{"compound": "orthorhombic Al₂As₆In₅P", "space_group": "Imm2", "system": "-1% biaxial strain in the (001) plane", "method": "PBEsol", "longest P bond length in the first coordination shell [Å]": 2.549, "ε_⊥ (normal to the (001) plane) [%]": 1.097}
{"compound": "orthorhombic Mn₂Ti₂VZn₃", "space_group": "Amm2", "method": "PBEsol", "remark": "doubtful", "lattice parameter a [Å]": 2.966, "lattice parameter b [Å]": 5.842, "length of lattice vector c [Å]": 12.54, "calculated density [g/cc]": 6.921, "nearest-neighbor distance averaged over all atoms [Å]": 2.529, "smallest first-neighbour distance of titanium [Å]": 2.667}
{"compound": "tetragonal Al₂NiRu", "space_group": "P4/mmm", "system": "+2% biaxial strain in the (110) plane, other dimensions held", "method": "PBE", "density of states within about 0.2 eV of the Fermi energy [states/eV per atom]": 0.361, "mean Fermi velocity ⟨v_F⟩ [10⁵ m/s]": 5.168}
{"compound": "cubic RuSi₂", "space_group": "Fm3̄m", "method": "PW91", "density of states within about 0.2 eV of the Fermi energy [states/eV per atom]": 0.779, "mean Fermi velocity ⟨v_F⟩ [10⁵ m/s]": 5.325}
{"compound": "AuAg3In", "space_group": "R3m", "system": "+1.5% biaxial strain in the (0001) plane", "method": "PET-OMAD-S (machine-learned potential)", "E(ε) − E(0) [meV atom⁻¹]": 3.022, "direction-averaged in-plane stress σ_ip (positive for tension) [GPa]": 1.801}
{"compound": "orthorhombic HfSiO₄ (hafnium(IV) silicate)", "space_group": "F222", "method": "PBEsol", "average volume per atom [A^3/atom]": 18.4, "observed": "HfSiO4 (I41/amd): volume = 10.73 Å³/atom (diffraction)"}
{"compound": "Sn3Si4C5Ge2", "space_group": "Cm", "system": "-2.4% biaxial strain in the (001) plane", "method": "PW91", "density of states within about 0.4 eV of the Fermi energy [states/eV per atom]": 0.162}
{"compound": "cubic Al₄CdCuO₈", "space_group": "F4̄3m", "system": "+2% biaxial strain in the (001) plane", "method": "vdW-DF", "magnetization M [Bohr magnetons per atom]": 0.07}